First-principles data

| Formula | Space group | Functional | Remark | V/N [Å³/atom] | observed |
|---|---|---|---|---|---|
| manganese diselenide | Pa$\bar{3}$ | PET-OMat-S (machine-learned potential) | not the ground state | 16.4 | - |
| CuIrNi$_{2}$ | Pmmm | PBE | - | 12.2 | - |
| HfO$_{8}$SnTi$_{2}$ | Imm2 | RPBE | - | 12.0 | - |
| N$_{2}$OTi$_{2}$ | Cmc2$_{1}$ | PBE | - | 16.7 | - |
| NbO$_{12}$SnSr$_{4}$Ti$_{2}$ | I4/mmm | PBE | - | 13.0 | - |
| Co$_{5}$Fe | Cm | PBEsol | - | 10.5 | - |
| Cu3Au-type Pt$_{3}$Zn | - | MACE-MPA-0 (machine-learned potential) | - | 15.1 | volume 14.75 Å³/atom (diffraction) |
| tantalum(IV) selenide | P6$_{3}$/mmc | LDA | - | 20.9 | volume 21.58 Å³/atom (diffraction) |